Compound  Space group  System  observed  Functional  Remark  Result
RhGaSe3  -  sheet  -  DFT (r2SCAN)  -  lattice constant a 3.762 Å; lattice constant b 6.348 Å; height between the outermost atoms 6.883 Å
Hf3CN2  P4/mmm  -  -  DFT (r2SCAN)  -  lattice constant a 3.228 Å; lattice constant c 13.69 Å
TiWHf2O8  Pm  -  -  DFT (PBEsol)  -  lattice constant a 4.777 Å; lattice constant b 3.074 Å; lattice constant c 9.521 Å
Sn6Pt5Mg4  Cm  -  -  DFT (r2SCAN)  -  lattice constant a 7.738 Å; lattice constant b 4.467 Å; lattice constant c 18.51 Å
Rh3V  Pm-3m  substitutional Ti on the vanadium site, dopant: Ti, 12.5%  -  DFT (r2SCAN)  -  lattice constant a 3.780 Å; mean distance from the doped site to its 12 nearest neighbours 2.698 Å; change in volume per atom 0.455 %
Ga2V3N  P4132  substitutional C on the N site, on 1 of 4 sublattice sites  -  DFT (r2SCAN)  -  lattice constant a 6.569 Å; mean distance from the doped site to its 6 nearest neighbours 2.069 Å; change in volume per atom 0.526 %
Bi3Sr7O2  I4/mmm  substitutional Pb on the Sr site (site 3 of 3), on 1 of 14 sublattice sites  -  DFT (r2SCAN)  -  lattice constant a 5.068 Å; mean distance from the doped site to its 2 nearest neighbours 2.635 Å
zircon-type CrGdO4  -  -  a = 7.204, c = 6.315 Å (diffraction)  DFT (PBEsol)  -  lattice constant a 7.163 Å; lattice constant c 6.256 Å; density 5.654 g/cm³; mean distance to the nearest neighbour 1.799 Å; shortest distance between two atoms 1.692 Å
ScSb3Se4Te2  -  substitutional Cd on the Sb site (site 3 of 3) in a sheet, on 1 of 6 sublattice sites  -  DFT (r2SCAN)  -  lattice constant a 4.030 Å; lattice constant b 7.098 Å; height between the outermost atoms 6.902 Å; mean distance from the doped site to its 6 nearest neighbours 2.973 Å; change in area per atom -1.753 %
Heusler Co2FeGe  Fm-3m  substitutional Mg on the Fe site, on 1 of 8 sublattice sites  -  DFT (r2SCAN)  -  lattice constant a 5.706 Å; mean distance from the doped site to its 8 nearest neighbours 2.539 Å; change in volume per atom 0.111 %
InRuBa2O6  Fm-3m  substitutional Cd on the In site, on 1 of 4 sublattice sites  -  DFT (r2SCAN)  not the ground state  lattice constant a 8.238 Å; mean distance from the doped site to its 6 nearest neighbours 2.219 Å; change in volume per atom 0.810 %
Ag2SrGeS3Se  P1  substitutional As on the S site (site 3 of 3), on 1 of 12 sublattice sites  -  DFT (r2SCAN)  -  lattice constant a 6.198 Å; lattice constant b 6.255 Å; lattice constant c 6.291 Å; mean distance from the doped site to its 3 nearest neighbours 2.481 Å; change in volume per atom 0.046 %
Bi2Te2S  P-1  -  -  DFT (PBEsol)  -  lattice constant a 4.309 Å; lattice constant b 6.237 Å; lattice constant c 12.01 Å
Al2MgO4 spinel  Fd-3m  substitutional Cu on the Mg site, on 1 of 8 sublattice sites  -  DFT (r2SCAN)  -  lattice constant a 8.084 Å; mean distance from the doped site to its 4 nearest neighbours 1.949 Å; change in volume per atom -0.014 %
YB6  Pm-3m  substitutional K on the Y site, on 1 of 4 sublattice sites  -  DFT (r2SCAN)  -  lattice constant a 4.114 Å; mean distance from the doped site to its 24 nearest neighbours 3.018 Å; change in volume per atom 1.782 %
Al2B4N5P  R3  -  -  HSE06+D3  -  lattice constant a 4.868 Å; lattice constant c 19.64 Å; density 2.451 g/cm³; mean distance to the nearest neighbour 1.555 Å; mean spacing of the layers 6.545 Å
Ir3Zr5  P63/mcm  substitutional Au on the Ir site, dopant: Au, 16.7%  -  DFT (r2SCAN)  -  lattice constant a 8.114 Å; lattice constant c 5.486 Å; mean distance from the doped site to its 11 nearest neighbours 2.981 Å; change in volume per atom 1.377 %
In7AlP4As4  Cm  -  -  DFT (r2SCAN)  -  lattice constant a 7.288 Å; lattice constant b 4.208 Å; lattice constant c 27.61 Å
GaS  R-3m  substitutional Be on the S site, on 1 of 14 sublattice sites  -  HSE06+D3  -  lattice constant a 3.570 Å; lattice constant c 23.92 Å; mean distance from the doped site to its 3 nearest neighbours 2.175 Å; change in volume per atom 0.350 %
Heusler AlCo2Ti  -  substitutional In on the Al site, on 1 of 8 sublattice sites  -  DFT (r2SCAN)  -  lattice constant a 5.831 Å; mean distance from the doped site to its 8 nearest neighbours 2.599 Å; change in volume per atom 1.657 %
Al3La12Mg  P4/mmm  -  -  DFT (r2SCAN)  -  lattice constant a 5.025 Å; lattice constant c 20.06 Å
thortveitite-type Sc2Ge2O7  C2/m  Y substituting for Sc, 1 in 6  -  hybrid DFT (HSE06)  -  lattice constant a 6.625 Å; lattice constant b 8.727 Å; lattice constant c 4.899 Å; mean distance from the doped site to its 6 nearest neighbours 2.315 Å; change in volume per atom 1.062 %
La2SnO5  Pbam  -  -  hybrid DFT (HSE06)  -  lattice constant a 6.599 Å; lattice constant b 9.691 Å; lattice constant c 3.379 Å; density 7.324 g/cm³; mean distance to the nearest neighbour 2.202 Å; mean distance from Sn to its 6 nearest neighbours 2.117 Å
1T-PtSe2  P-3m1  In substituting for Pt, 1 in 9  -  r²SCAN+D3(BJ)  -  lattice constant a 3.745 Å; lattice constant c 5.362 Å; mean distance from the doped site to its 6 nearest neighbours 2.682 Å; change in volume per atom 3.242 %
MoTiCN  P3  -  -  DFT (r2SCAN)  -  lattice constant a 5.135 Å; lattice constant c 5.694 Å
ScNaAs2O7  C2  -  a = 6.959, b = 8.712, c = 4.817 Å (single crystal, 293 K, single-crystal X-ray diffraction, on the paper's own axes)  hybrid DFT (HSE06)  -  lattice constant a 6.964 Å; lattice constant b 8.766 Å; lattice constant c 4.834 Å; β of the conventional cell 102.1 °
Al3Pd2Ba  P6/mmm  -  -  DFT (r2SCAN)  -  lattice constant a 5.788 Å; lattice constant c 4.149 Å
PtRh2Ir  P4/mmm  substitutional Mn on the Rh site, on 1 of 16 sublattice sites  -  DFT (r2SCAN)  -  lattice constant a 2.714 Å; lattice constant c 7.723 Å; mean distance from the doped site to its 12 nearest neighbours 2.714 Å; change in volume per atom -0.002 %
Ir5Sc2P2  P4/mmm  substitutional Au on the Ir site (14-fold site), on 1 of 20 sublattice sites  -  DFT (r2SCAN)  -  lattice constant a 4.020 Å; lattice constant c 8.427 Å; mean distance from the doped site to its 14 nearest neighbours 2.908 Å; change in volume per atom 0.660 %
Zr3GeO8  I-42m  substitutional Cd on the Ge site, on 1 of 4 sublattice sites  -  DFT (r2SCAN)  -  lattice constant a 5.051 Å; lattice constant c 10.51 Å; mean distance from the doped site to its 4 nearest neighbours 2.103 Å; change in volume per atom 1.590 %
Ir4Ta2ScYSb4  Pm  -  -  hybrid DFT (HSE06)  -  lattice constant a 6.275 Å; lattice constant b 4.440 Å; lattice constant c 8.888 Å; density 11.75 g/cm³; mean distance to the nearest neighbour 2.626 Å; β of the conventional cell 90.23 °
GaZn2AgSe4  I-42m  substitutional P on the Se site, on 1 of 16 sublattice sites  -  DFT (r2SCAN)  -  lattice constant a 5.785 Å; lattice constant c 11.26 Å; mean distance from the doped site to its 4 nearest neighbours 2.349 Å; change in volume per atom -0.905 %